DFT results

Crystal  Symmetry  Case  experiment  Theory  Cell volume per atom [Å3/atom]
rhombohedral FeMgO₃  R3̄, No. 148  -  -  PET-OMat-S (machine-learned potential)  10.4
LiRhO2  Fd-3m  -  -  PET-OMat-S (machine-learned potential)  9.8
orthorhombic N₂NbTa  Imm2, No. 44  -  -  LDA  10.6
BaAlBO3F2  P-62c  -0.75% uniaxial strain along [0001]  unstrained BaAlBO3F2 (P63/m): volume = 12.12 Å³/atom (diffraction)  PET-OMAD-S+D3(BJ) (machine-learned potential)  11.6